Compound; Symmetry; Case; observed; Functional; Result
HfTi2SiO8; Pmmm; at 7.5 GPa; -; SevenNet-0 (machine-learned potential); volume 10.3 Å³ per atom
Cu2RuTi3; Pmmn; -; -; LDA; density of states within about 0.4 eV of the Fermi level 0.865 states/eV per atom
Li2NbO6Ta; R3; (0001) in-plane biaxial strain of +2.4%, no out-of-plane cell relaxation; -; PBE0@PBE; calculated band gap 6.70 eV
C3Ge2Si5; Imm2; (001) in-plane biaxial strain of +3%, no out-of-plane cell relaxation; -; PET-OMat-S (machine-learned potential); "energy relative to the unstrained cell 21.60 meV/atom; mean in-plane stress, positive in tension 7.734 GPa"
O3Sb2; Fd-3m; (001) in-plane biaxial strain of +1%, no out-of-plane cell relaxation; unstrained O3Sb2 (orthorhombic, Pccn): optical gap 3.3 eV; r²SCAN+D4; calculated smallest direct gap 3.691 eV
La2NiO4; I4/mmm; -; La2NiO4 (P42/ncm): ordered moment 1.7 μB (for Ni, roughly); PBE; "density of states within about 0.2 eV of the Fermi level 0.408 states/eV per atom; spin polarisation near the Fermi level -64.38 %; largest spin moment on one atom 0.624 μB"
Hf2N4TiZr; Pmm2; -; -; PBEsol; density of states within about 0.2 eV of the Fermi level 0.352 states/eV per atom
SrAl2Si2; P-3m1; -; -; PBE; density of states within about 0.2 eV of the Fermi level 0.133 states/eV per atom